{"formula": "iron selenide Fe₃Se₄", "sg": "C2/m", "experiment": "saturation moment per atom 0.09857 μB (experimental value quoted from Adachi 1961)", "xc": "WC", "net magnetic moment μ [μB/atom]": 0.54}
{"formula": "LiPSe2", "sg": "P4/mmm", "xc": "DFT (PBE)", "E_form [eV atom⁻¹]": -0.33}
{"formula": "magnesium tin oxide MgSnO₃", "sg": "Pca2₁", "case": "in the CdSnO₃ lattice", "xc": "DFT (PBEsol)", "average nearest-neighbor distance [Å]": 2.105, "⟨d_NN⟩ (Mg site, 5-fold coordination) [Å]": 2.174}
{"formula": "zirconium manganese silicide ZrMnSi", "sg": "Pnma", "case": "spin-unpolarized", "xc": "DFT (PBE)", "remark": "doubtful", "N(E) within ~0.4 eV of E_F [states/eV per atom]": 0.995}
{"formula": "V3Ag3B", "sg": "Fd-3m", "xc": "DFT (PBE)", "cell parameter a [Å]": 11.91}
{"formula": "sodium sulfide Na₂S₃", "sg": "Cmc2₁", "xc": "DFT (PBE)", "remark": "doubtful", "m_h* (harmonic average over directions) [m₀]": 1.527}
{"formula": "Sr2CrReO6", "sg": "Fm-3m", "case": "+3% biaxial strain in the (111) plane", "xc": "CHGNet 0.3.0 (machine-learned potential)", "elastic strain energy [meV per atom]": 12.99, "average in-plane normal stress (+ tensile, − compressive) [GPa]": 5.623}
{"formula": "AlV", "sg": "P-6m2", "case": "-0.75% biaxial strain in the (0001) plane", "xc": "MACE-MPA-0 (machine-learned potential)", "cell volume per atom [Å3/atom]": 14.4}
{"formula": "GeSb₂Se₄", "sg": "I4̄m2", "xc": "revPBE", "E_form [eV atom⁻¹]": -0.15}
{"formula": "Sc₂GeSb₂Se₇", "sg": "P3̄m1", "xc": "DFT-LDA", "CBM effective mass [m₀]": 0.26}
{"formula": "ScInN2", "sg": "R-3m", "case": "-0.8% biaxial strain in the (0001) plane", "xc": "DFT (PBEsol)", "remark": "without LO-TO splitting", "highest Γ-point phonon frequency [cm⁻¹]": 591}
{"formula": "gold gallium aluminum phosphide AuGaAlP₃", "sg": "P3m1", "xc": "DFT (PBEsol)", "theoretical energy gap [eV]": 0.00}
{"formula": "PtNi₃SiGe₃", "sg": "Pm", "xc": "DFT (PBEsol)", "cell volume per atom [Å3/atom]": 13.6}
{"formula": "Sn₂GeSTe₂", "sg": "P3m1", "xc": "DFT (PBEsol)", "E_form [eV atom⁻¹]": -0.25}
{"formula": "ZnSn5O6", "case": "sheet", "xc": "HSE06@PBE", "theoretical energy gap [eV]": 3.53}
{"formula": "Au-Cu-Sn compound Au₃CuSn₄", "sg": "P2/m", "case": "ε_[001] = +1.5%, uniaxial", "xc": "DFT (r2SCAN)", "cell parameter a [Å]": 5.448, "b [Å]": 4.276, "lattice parameter c [Å]": 7.553, "D_calc [g/cm³]": 10.66, "average nearest-neighbor distance [Å]": 2.743, "minimum distance from Au to its nearest neighbors [Å]": 2.724}
{"formula": "tantalum platinum sulfide TaPtS₄", "sg": "P2/m", "xc": "DFT (r2SCAN)", "N(E) within ~0.2 eV of E_F [states/eV per atom]": 0.581}
{"formula": "Na2Ti2Sb2O", "sg": "I4/mmm", "case": "+1.2% biaxial strain in the (110) plane", "xc": "DFT (PBE)", "net magnetic moment μ [μB/atom]": 0.06}
{"formula": "Ti-Cu compound TiCu", "sg": "R3̄m", "experiment": "TiCu (P4/nmm): formation enthalpy -0.115 eV/atom (powder, calorimetry)", "xc": "DFT (r2SCAN)", "remark": "doubtful: it includes the strain energy of another functional's geometry", "E_form [eV atom⁻¹]": 0.16}
{"formula": "MnCuCd2", "sg": "P4/mmm", "case": "+1.2% biaxial strain in the (001) plane", "xc": "DFT (PBE)", "cell volume per atom [Å3/atom]": 17.3}
{"formula": "nickel silicide NiSi₂", "sg": "Fm3̄m", "case": "pressure: 4.5 GPa", "experiment": "NiSi2 (Fm-3m) at ambient pressure: volume 13.17 Å³/atom (diffraction)", "xc": "DFT (PBE)", "cell volume per atom [Å3/atom]": 13.1}
{"formula": "potassium mercury lead sulfide K₂Hg₃Pb₂S₈", "sg": "C2", "xc": "DFT (PBEsol)", "CBM effective mass [m₀]": 0.52}
{"formula": "scandium tantalum oxide ScTaO₄", "sg": "P4̄m2", "xc": "GW (G₀W₀@PBE)", "theoretical energy gap [eV]": 3.81}
{"formula": "ordered Ge₀.₅Sn₀.₅O₂", "sg": "C2", "xc": "optB88-vdW", "m_h* (harmonic average over directions) [m₀]": 4.481}